We ran DFT-PBEsol on Se$_2$MoO$_9$ in Cmmm (at 9 GPa) and found that its unit-cell parameter a is 6.735 Å, its lattice constant b is 12.12 Å, its c lattice constant is 3.621 Å, its volumetric mass density is 4.469 g/cm^3, its mean distance to the closest neighbouring atom is 1.782 Å and its shortest bond length from Se to its first coordination sphere is 1.755 Å. When yttrium scandium indium nitride (YSc$_6$InN$_8$) in Pmm2 is calculated with MACE-MPA-0 (machine-learned potential), the lowest q = 0 optical phonon frequency ν$_{opt}$ (minus sign if imaginary) is 90.13 cm^-1. We ran optB88-vdW on InBN2 in R3m (remark: doubtful: it includes the strain energy of another functional's geometry) and found that its ΔE$_f$ is 0.08 eV atom⁻¹. When niobium vanadium silicide (NbVSi$_2$) in Immm is calculated with DFT-PBEsol, the ΔE$_f$ is -0.37 eV atom⁻¹. When intermetallic Ru$_2$Cu$_5$Al$_5$ in R3 (+1% biaxial strain in the (0001) plane) is calculated with PET-OMat-S (machine-learned potential), the volume per atom is 13.7 A^3/atom. We ran AM05+U on CuGaSSe in Cc (+1.2% biaxial strain in the (100) plane) and found that its volume per atom is 20.3 A^3/atom. We ran WC on Zn2SSe in Cm and found that its calculated direct gap E$_g$,dir is 1.560 eV. We ran PBE+rVV10L on cinnabar-type HgO in P3121 and found that its m$_e$* is 1.86 m₀. When alpha-hafnium metal is calculated with DFT (LDA), the basal-plane ρλ is 15.05 10⁻¹⁶ Ω m² and the product of resistivity and electron mean free path along the c direction is 11.26 10⁻¹⁶ Ω m². When gallium aluminum nitride (Ga$_2$AlN$_3$) in Cm (+1.5% uniaxial strain along [100]) is calculated with HSE06@PBE, the calculated bandgap is 3.78 eV. Experiment gives Ga2AlN3 (alloy, P63mc) a band gap of 4.09 eV (film, photoluminescence peak). When InGa$_2$B$_3$N$_6$ in P3m1 is calculated with DFT-r2SCAN, the hole effective mass m$_h$* harmonically averaged over directions is 1.001 m₀. When manganese nickel nitride in P$\bar{4}$m2 is calculated with SevenNet-l3i5 (machine-learned potential) (remark: doubtful), the compression modulus is 141 GPa.